Simulation summary

compound, space group, system, functional, remark, result, measured
2H-Se₂W, -, "neutral tungsten-site vacancy, 24-atom cell, Se-rich", DFT (PBE), doubtful: it includes the strain energy of another functional's geometry, defect formation energy 2.9 eV, -
AlInN₂, Pmn2₁, -, DFT (PBE), doubtful, total (electronic + ionic) dielectric constant 12, -
O₆Pb₂TiZr, P4mm, "neutral lead-site vacancy (site 2 of 2), 30-atom cell, from the pure elements", DFT (PBE), doubtful: it includes the strain energy of another functional's geometry, defect formation energy 4.6 eV, -
O₂Si, I-4, -, Vashishta (force field), -, V/N 15 Å3/atom, O2Si (P3121): volume = 12.58 Å³/atom (diffraction)
MoRuNi, C2/m, -, MACE-MPA-0 (machine-learned potential), -, compression modulus 227 GPa, -
BiGeSbSe₄, R3m, "atomically thin sheet, 1 layer", rev-vdW-DF2, doubtful: the gap is so narrow that the bands may be crossed or inverted, computed Eg 0.0 eV, -
GeO₈Si₂Sn, C2, -, DFT (PBEsol), -, a 7.136 Å; b lattice parameter 7.121 Å; c 7.248 Å, -
AlCNbTi(11-20) slab, P6₃mc, 7.7 Å film, DFT (PBE), -, work function φ 3.4 eV, -
FeH₂O₂, -, "gallium substitutional on iron in a sheet, 1 in 7", DFT (PBEsol), doubtful: two programs disagree under PBEsol, work function φ 1.7 eV, -
LiMg7, P-6m2, "Cu substituting for Mg (site 3 of 3), under +0.5% of biaxial strain in the (0001) plane, 1 in 21", DFT (LDA), doubtful: it includes the strain energy of another functional's geometry, ΔE_sub 0.5 eV, -
C₂NbTa, P-6m2, -, DFT (PBE), -, E_f -0.5 eV/atom, -
rhombohedral BaO₃Ti, R3m, "cesium substitutional on barium, under -1.6% of biaxial strain in the (0001) plane, 1 in 7", DFT (PBE), -, computed maximum bandgap in the neighbourhood of the Fermi energy 2.526 eV; computed E_gap (HOMO-LUMO) 0.000 eV, "BaO3Ti (P4mm): band gap = 3.1 eV (undoped, approximate)"
B2 CoTi(110) slab, Pm-3m, 6.3 Å film, DFT (PBE), -, surface energy σ 1.9 J/m^2, -
FeNiSb, R3m, -, PBE0, -, computed maximum bandgap in the neighbourhood of the Fermi energy 0.868 eV; computed E_gap (HOMO-LUMO) 0.868 eV; maximum local spin moment 3.529 μ_B, -
NbWS2Se2, P3m1, "Mo substituting for W, 1 in 4", GFN1-xTB (tight binding), doubtful: it relaxed to a cell whose proportions differ from the given one's by over 8%, DOS near EF (about ±0.4 eV) 0.534 states/eV per atom, -
In2AlSb2As, P3m1, "(11-20) surface, 6.6 Å film", hybrid DFT (HSE06), -, ionization potential 5.2 eV, -
PbGeSi, Cm, -, DFT (r2SCAN), -, V/N 27 Å3/atom, -
Ta2SiGe, Pmmm, -, DFT (PBE), -, computed Eg 0.0 eV, -
As₂CdSn, R-3m, -, DFT (r2SCAN), -, a 3.992 Å; c 19.86 Å; density 6.926 g/cm^3; average nearest-neighbor distance 2.827 Å; minimum interatomic distance 2.816 Å, "As2CdSn (chalcopyrite, I-42d): density = 5.72 g/cm³"
O₄TiZr(100) slab, C2/m, 10.3 Å film, DFT (PBE), -, computed Eg 2.0 eV, "bulk O4TiZr (alloy, Pbcn): band gap = 3.65 eV (diffuse reflectance at room temperature)"
GeNi₂Si(010) slab, P2₁/m, 5.1 Å film, WC, -, DOS near EF (about ±0.2 eV) 0.545 states/eV per atom, -
NTe₂TiZr, R3m, "atomically thin sheet, 3 layers", DFT (r2SCAN), doubtful, work function φ 4.5 eV, -
L10 FePt, P4/mmm, -, DFT (PBEsol), -, magnetic moment per atom 1.6 μB per atom, net moment = 1.7 μB/atom
Sb₄Se₃Te₃, P-1, "neutral tellurium-site vacancy (3-fold site), 30-atom cell", PBE+D3(BJ), -, average outward displacement of the defect's nearest neighbors -0.155 Å; largest displacement of a host atom 0.425 Å, -
AgIn₃Ni, P3m1, -, DFT (PBE), -, c33 141.9 GPa; c44 30.37 GPa; Poisson's ratio (Hill) 0.321; polycrystalline longitudinal elastic wave velocity vl 3.524 km s⁻¹; S-wave velocity of the polycrystalline material 1.808 km s⁻¹; θD from the mean sound velocity 219.5 K, -
α-GeTe, -, -, SCAN, -, computed smallest valence-to-conduction band gap at the same k-point 0.433 eV, -
BOW₄, I-4m2, -, DFT (PBE), -, V/N 13 Å3/atom, -
CoSe₄V₂(010) slab, C2/m, 6.7 Å film, DFT (LDA), doubtful: it includes the strain energy of another functional's geometry, surface energy σ 1.0 J/m^2, -
ferroelectric LiNbO₃, R3c, "molybdenum substitutional on niobium, 1 in 8", DFT (PBEsol), doubtful, maximum local spin moment 0.608 μ_B, -
Mn₃Sn(0001) slab, P6₃/mmc, 8.6 Å film, DFT (LDA), -, DOS near EF (about ±0.2 eV) 1.386 states/eV per atom; electron spin polarization in an energy window around EF -1.57 %; maximum local spin moment 2.609 μ_B, -
Ag₂Na, Fd-3m, "tungsten substitutional on sodium, 1 in 8", DFT (PBEsol), -, DOS near EF (about ±0.4 eV) 0.492 states/eV per atom, -
MgO, Fm-3m, "(001) surface, 17.0 Å film", SCAN, -, ionization potential 5.5 eV, MgO (Fm-3m): ionisation energy = 9.1 eV (UPS)